{"compound": "Nb2AlC MAX phase", "space_group": "P63/mmc", "method": "DFT (PBE)", "a [Å]": 3.118, "c-axis length [Å]": 13.94, "measured": "a = 3.107, c = 13.888 Å (X-ray diffraction)"}
{"compound": "CrPdO2", "space_group": "C2/m, no. 12", "method": "DFT-LDA", "largest single-site spin moment (m_max) [μB]": 1.987, "measured": "CrPdO2 (delafossite, R-3m): ordered moment 2.2 μB (single crystal, for Cr, 2 K, single-crystal neutron diffraction)"}